Calculated properties

Task: estimate the r2SCAN result for Gd₂OS₂ (No. 14).
Answer: mean atomic volume 20.0 Å^3/atom
Experiment gives it a volume of 19.89 Å³/atom (293 K, diffraction).

Task: estimate the PBEsol result for Mg₈Ag₂In (No. 44).
Answer: mean atomic volume 20.9 Å^3/atom

Task: estimate the r2SCAN result for HfZrO (P3m1).
Answer: mean atomic volume 15.7 Å^3/atom

Q: What does r2SCAN give for CaCdZn₂ (No. 11)?
A: The mean atomic volume is 20.9 Å^3/atom.

Task: estimate the r2SCAN result for Cu₃BiSe₄ (No. 25).
Answer: mean atomic volume 23.4 Å^3/atom

Q: What does r2SCAN give for Ag₄CuZn₅ (No. 123)?
A: The mean atomic volume is 14.9 Å^3/atom.

Q: What does r2SCAN give for NaLiO₂ (No. 194)?
A: The mean atomic volume is 10.0 Å^3/atom.

Q: What does r2SCAN give for In₂ScPd₃ (No. 123)?
A: The mean atomic volume is 17.7 Å^3/atom.

Task: estimate the r2SCAN result for SrCaAuAl (Amm2).
Answer: mean atomic volume 29.3 Å^3/atom

Q: What does PBEsol give for LaPtAu₃ (No. 44)?
A: The mean atomic volume is 20.4 Å^3/atom.

Task: estimate the PBEsol result for Ti₁₀TaNb (No. 12) (remark: doubtful: it relaxed to a cell whose proportions differ from the given one's by over 8%).
Answer: mean atomic volume 16.8 Å^3/atom

Task: estimate the r2SCAN+rVV10 result for MoSTe (No. 44).
Answer: mean atomic volume 22.4 Å^3/atom

Task: estimate the EAM (force field) result for Co₁₀NiPtAl₄ (No. 44).
Answer: mean atomic volume 12.4 Å^3/atom

Q: What does PET-MAD-S 1.6 (machine-learned potential) give for La₃IrPt₂ (No. 12)?
A: The mean atomic volume is 25.8 Å^3/atom.

Task: estimate the GFN1-xTB (tight binding) result for Ge3Sn4Si (I-42m).
Answer: mean atomic volume 28.1 Å^3/atom

Task: estimate the PBEsol+D3(BJ) result for AsSeCl (P21/m).
Answer: mean atomic volume 22.4 Å^3/atom

Q: What does vdW-DF3-opt1 give for Ag₂LiPO₄ (No. 82)?
A: The mean atomic volume is 12.2 Å^3/atom.

Task: estimate the PBEsol result for galena (PbS) (No. 225).
Answer: mean atomic volume 25.7 Å^3/atom
When PbS (Fm-3m) is measured, the volume is 25.91 Å³/atom (150 K, diffraction).

Q: What does r2SCAN+D3(BJ) give for InGaSSe (No. 156)?
A: The mean atomic volume is 25.4 Å^3/atom.

Task: estimate the r2SCAN result for BaIrSbF (P4/nmm).
Answer: mean atomic volume 22.6 Å^3/atom

Task: estimate the PET-OMat-S (machine-learned potential) result for Cs4RuO4 (I4/m) (remark: not the ground state).
Answer: mean atomic volume 25.7 Å^3/atom

Task: estimate the HSE06 result for SrCaYO₃ (No. 12).
Answer: mean atomic volume 14.7 Å^3/atom

Task: estimate the PET-OMat-S (machine-learned potential) result for MgHfRhGa (F-43m).
Answer: mean atomic volume 17.1 Å^3/atom

Task: estimate the PET-OMat-S (machine-learned potential) result for CoNi₆Sb (No. 123).
Answer: mean atomic volume 11.9 Å^3/atom